Calculated properties

At the DFT (LDA) level, Bi2Sb2As3Br3 (#8) (-3.6% uniaxial strain along [010]) shows a N(E) within ~0.2 eV of EF of 0.263 states/eV per atom.
At the AM05 level, Ge5SiC2 (#160) (+2% biaxial strain in the (0001) plane, other dimensions held) (remark: doubtful) shows a N(E) within ~0.2 eV of EF of 0.061 states/eV per atom.
According to DFT (LDA), NaBa3N (#194) has a N(E) within ~0.2 eV of EF of 0.656 states/eV per atom.
At the r2SCAN+rVV10 level, B2 AlRh (on the lattice of MnRh) shows a N(E) within ~0.2 eV of EF of 0.258 states/eV per atom, an isotropic shear modulus μ (Hill approximation) of 92.40 GPa, a Hill-averaged Young's modulus of 236.6 GPa, an elastic stiffness constant C11 of 278.8 GPa, an elastic stiffness constant C12 of 129.6 GPa and an elastic stiffness constant C44 of 106.6 GPa.
According to DFT-r2SCAN, RhCo2 (#164) (+2% biaxial strain in the (0001) plane) has a N(E) within ~0.2 eV of EF of 1.053 states/eV per atom, a spin polarization near the Fermi level of -31.34 % and a largest single-site spin moment (m_max) of 2.055 Bohr magnetons.
At the DFT-PBEsol level, Zr3NbN4 (#65) shows a N(E) within ~0.2 eV of EF of 0.374 states/eV per atom.
At the DFT-PBEsol level, ZrV3C4 (#166) (on the lattice of ZrNb3C4) shows a N(E) within ~0.2 eV of EF of 0.629 states/eV per atom.
According to DFT-r2SCAN, AgGaC (#216) has a N(E) within ~0.2 eV of EF of 0.168 states/eV per atom and a mean Fermi velocity ⟨vF⟩ of 6.624 10⁵ m/s.
According to DFT (LDA), IrAl2 (#123) has a N(E) within ~0.2 eV of EF of 0.318 states/eV per atom and a mean Fermi velocity ⟨vF⟩ of 8.561 10⁵ m/s.
At the DFT-PBEsol level, HfRu2N3 (#164) shows a N(E) within ~0.2 eV of EF of 0.652 states/eV per atom.
At the PW91 level, Mo3Te (#225) shows a N(E) within ~0.2 eV of EF of 1.433 states/eV per atom.
At the DFT (LDA) level, fluorite HfH2 (Fm-3m) shows a N(E) within ~0.2 eV of EF of 0.419 states/eV per atom and a mean Fermi velocity ⟨vF⟩ of 2.799 10⁵ m/s.
According to TPSS, D023 ZrAl3 (#139) (+3% biaxial strain in the (001) plane) has a N(E) within ~0.2 eV of EF of 0.304 states/eV per atom.
At the optB88-vdW level, PtPd2Ni (#25) shows a N(E) within ~0.2 eV of EF of 1.575 states/eV per atom, a mean Fermi velocity ⟨vF⟩ of 2.485 10⁵ m/s, a spin polarization near the Fermi level of -46.25 % and a largest single-site spin moment (m_max) of 0.847 Bohr magnetons.
At the DFT-r2SCAN level, InGa3N3Sb (#25) (+1.6% uniaxial strain along [100], other dimensions held) shows a N(E) within ~0.2 eV of EF of 0.127 states/eV per atom.
According to DFT-PBE, a sheet of Hf2SSe2Te (remark: doubtful) has a N(E) within ~0.2 eV of EF of 0.106 states/eV per atom.
According to rev-vdW-DF2, PbSiBi2 (#160) has a N(E) within ~0.2 eV of EF of 0.484 states/eV per atom and a mean Fermi velocity ⟨vF⟩ of 6.640 10⁵ m/s.
In experiments on unstrained Pd3Fe (Pm-3m), the ordered moment is 3 μB (for Fe, neutron diffraction). According to WC, L12 Pd3Fe (+2.4% biaxial strain in the (001) plane, other dimensions held) has a N(E) within ~0.2 eV of EF of 0.834 states/eV per atom, a mean Fermi velocity ⟨vF⟩ of 3.050 10⁵ m/s, a spin polarization near the Fermi level of -46.19 % and a largest single-site spin moment (m_max) of 3.367 Bohr magnetons.
At the DFT (LDA) level, Sn2Cd2Se3Te (#47) shows a N(E) within ~0.2 eV of EF of 0.190 states/eV per atom.
At the GFN1-xTB (tight binding) level, GeSi7 (R3) (-1.5% biaxial strain in the (0001) plane, other dimensions held) shows a N(E) within ~0.2 eV of EF of 0.141 states/eV per atom, a strain energy per atom of 5.292 meV atom⁻¹ and a mean in-plane normal stress in the tension-positive convention of -2.762 GPa.
At the DFT-PBE level, AuCuSn8 (#21) (+1.6% uniaxial strain along [010]) (remark: doubtful) shows a N(E) within ~0.2 eV of EF of 0.481 states/eV per atom.
At the WC level, ZrTaSiN (#160) shows a N(E) within ~0.2 eV of EF of 0.379 states/eV per atom and a mean Fermi velocity ⟨vF⟩ of 4.086 10⁵ m/s.
At the DFT-PBE level, AuGaO2 (P3m1) (on the lattice of AuAlO2) (remark: doubtful) shows a N(E) within ~0.2 eV of EF of 0.256 states/eV per atom.
At the DFT-r2SCAN level, CuRhAs (#189) shows a N(E) within ~0.2 eV of EF of 0.405 states/eV per atom.